First-principles data

Crystal; Symmetry; System; Method; Remark; Result; observed
Si2CGe; #115; silicon-site gallium, 25% Ga; DFT-PBE; -; DOS near EF (about ±0.4 eV) 0.136 states/eV per atom; -
MoSTe; #160; -; PBE+D3(BJ); -; me* 0.56 m₀; -
KAgBr2; #164; (10-10) facet, 7.3 Å film; DFT-PBEsol; -; surface energy σ 0.1 J m-2; -
WO3; Pm-3m; neutral H interstitial, 32-atom cell; DFT (LDA); -; theoretical HOMO-LUMO energy gap ΔEHL 0.000 eV; -
D0a TaNi3; -; (001) facet, 4.5 Å film; DFT-PBEsol; -; DOS near EF (about ±0.2 eV) 0.792 states/eV per atom; -
V2AsP; #38; -; LAK; doubtful: it includes the strain energy of another functional's geometry; mixing energy relative to VP and VAs in the P63/mmc structure 7.765 meV per atom; -
Fe3Sn; -; film with its surfaces parallel to the (0001) planes, about 8 Å thick, with Ge for the outermost Sn; PW91; -; net magnetic moment μ 1.7 Bohr magnetons per atom; -
cubic TiC; -; (001) facet, 12.9 Å film; SevenNet-0 (machine-learned potential); -; surface energy σ 1.9 J m-2; TiC (Fm-3m): mean surface energy = 1.19 J/m² (polycrystal)
GeSi2; C2/m; neutral Ge vacancy, 36-atom cell, Si-rich; DFT-r2SCAN; doubtful: it includes the strain energy of another functional's geometry; formation energy 3.8 eV; -
Rh2LiAuPb8; #89; -; PET-OMAD-S (machine-learned potential); -; mean atomic volume 23 Å³/atom; -
theta-Al2O3; #12; (100) facet, 11.6 Å film; r2SCAN+D3(BJ)-ATM; -; ionization energy 7.2 eV; -
MgAl; #166; aluminum-site tin, 1 in 16; DFT-r2SCAN; -; DOS near EF (about ±0.4 eV) 0.414 states/eV per atom; -
Nb2V2CN3; #44; neutral missing nitrogen atom (next to 3 Nb and 3 V), 32-atom cell, from the pure elements; DFT-r2SCAN; -; formation energy 3.4 eV; -
Pd2Au3; #12; -; EAM (force field); -; mean atomic volume 16 Å³/atom; -
pyrite-type SnO2; Pa-3; -; rigid-ion Morse (force field); -; mean atomic volume 11 Å³/atom; SnO2 (P42/mnm): volume = 11.91 Å³/atom (diffraction)
RhCo; #194; (10-10) facet, 4.5 Å film; DFT-PBEsol; -; surface energy σ 2.3 J m-2; -
NbMoSe2Te2; #187; -; r2SCAN+rVV10; doubtful; DOS near EF (about ±0.4 eV) 0.470 states/eV per atom; -
IrPtGe2; #26; -; DFT-PBE; -; DOS near EF (about ±0.2 eV) 0.166 states/eV per atom; -
Al3GaP2As2; Fmm2; -; PET-MAD-S 1.6+D3(BJ) (machine-learned potential); -; mean atomic volume 21 Å³/atom; -
Ni2B; #140; neutral missing boron atom, 24-atom cell, Ni-rich; DFT-PBEsol; -; formation energy 0.4 eV; -
CaFeOS; #186; neutral missing iron atom, 32-atom cell; DFT-HSE06; not the ground state; "total spin magnetic moment of the cell 30 μ_B; largest on-site spin moment 3.549 μ_B"; -
PdNiIn3; #156; (11-20) facet, 6.7 Å film; DFT-r2SCAN; -; theoretical electronic band gap 0.0 eV; -
SnSiO4; #65; under +3% of biaxial strain in the (010) plane ({110} on the underlying tetragonal axes); DFT-PBE; -; "cell length a 6.468 Å; unit-cell edge length b 6.519 Å; cell parameter along the c axis 3.067 Å"; -
wurtzite InAs; -; -; DFT-PBE; -; mean atomic volume 30 Å³/atom; InAs (F-43m): volume = 27.79 Å³/atom (diffraction)